Calculated properties

[LDA] PdMgF6 in R-3, no. 148: calculated band gap Eg = 1.99 eV
[HSEsol] Sr4Bi2O in I4/mmm, on the lattice of Ca4Bi2O: calculated band gap Eg = 1.00 eV
[r2SCAN] InGa3SbAs3 in Pm, no. 6: E_form = -0.36 eV/atom
[PBEsol] YZrZn2 in P4/mmm, no. 123: B0 = 88 GPa
[optB88-vdW] Zr3C2N in I4/mmm, no. 139: E_form = -1.48 eV/atom
[LDA] Ti2SiGe in Cmmm, no. 65: density of states within about 0.2 eV of the Fermi energy = 0.608 states/eV per atom, avg. Fermi velocity vF = 3.482 10⁵ m/s
[PBEsol] Li3CrMo2O6 in C2/m, no. 12 (remark: not the ground state; doubtful): cell volume per atom = 8.8 Å3/atom
[MACE-MPA-0 (machine-learned potential)] HgZn3S4 in Cm, no. 8, at 0.5 GPa: cell volume per atom = 21.7 Å3/atom
[mTASK] Li2HgSiS2Se2 in Fmm2, no. 42 (remark: doubtful): hole effective mass mh* harmonically averaged over directions = 1.189 m0
[r2SCAN] K2TaNbO6 in Cm: calculated Eg (direct) = 2.637 eV
[PBEsol] Pd2Ni2GeSi in P4mm, no. 99 (remark: without LO-TO splitting): highest Γ-point phonon frequency = 416 1/cm
[r2SCAN] CrB4 in Pnnm, no. 58: density = 4.324 g/cm3, ⟨dNN⟩ = 1.788 angstrom, a = 4.711 angstrom, b = 5.452 angstrom, cell length c = 2.848 angstrom, Cr–neighbour distance averaged over the 12 closest atoms = 2.169 angstrom [measured: density = 4.25 g/cm³ (theoretical density), a = 4.747, b = 5.48, c = 2.868 Å (single crystal, single-crystal X-ray diffraction, on the paper's own axes)]
[PBEsol+SOC] Sr2BiSb2 in Immm, no. 71: density of states within about 0.2 eV of the Fermi energy = 0.380 states/eV per atom
[r2SCAN] La6Sb2Se3S in C2, no. 5: density = 6.154 g/cm3, ⟨dNN⟩ = 3.058 angstrom, a = 7.652 angstrom, b = 13.16 angstrom, cell length c = 7.656 angstrom, cell angle beta (conventional cell) = 109.6 deg
[HSE06] Mg2TaN3 in C2/c, no. 15: cell volume per atom = 12.2 Å3/atom
[HSE06] Cd4Pt2InAl in P-6m2, no. 187: cell volume per atom = 19.5 Å3/atom